How well do first-principles methods describe C16H22Br6F2N2Sn (P-1)?

Band gap. Experiment gives 2.58 eV (optical gap). Calculations give 1.71 eV with rev-vdW-DF2, 2.51 eV with r2SCAN+D3(BJ), 3.99 eV with DD-PBE0, 2.48 eV with r2SCAN+rVV10, 1.78 eV with optB86b-vdW, 1.68 eV with LDA, 1.74 eV with rVV10, 4.11 eV with DD-RSH-CAM, 3.32 eV with HSE06+D3(BJ), 1.43 eV with vdW-DF2, 1.92 eV with BEEF-vdW and 3.35 eV with HSE06+D3.

Volume. Measurements give 12.91 Å³/atom (296 K, diffraction). Calculations give 12.38 Å³/atom with PET-MAD-S 1.6+D3(BJ) (machine-learned potential), 11.98 Å³/atom with SevenNet-l3i5+D3(BJ) (machine-learned potential), 12.57 Å³/atom with rev-vdW-DF2, 12.28 Å³/atom with rVV10, 13.72 Å³/atom with BEEF-vdW, 11.26 Å³/atom with LDA, 12.61 Å³/atom with HSE06+D3, 12.15 Å³/atom with r2SCAN+rVV10, 12.27 Å³/atom with r2SCAN+D3(BJ), 12.27 Å³/atom with HSE06+D3(BJ) and 13.02 Å³/atom with vdW-DF2.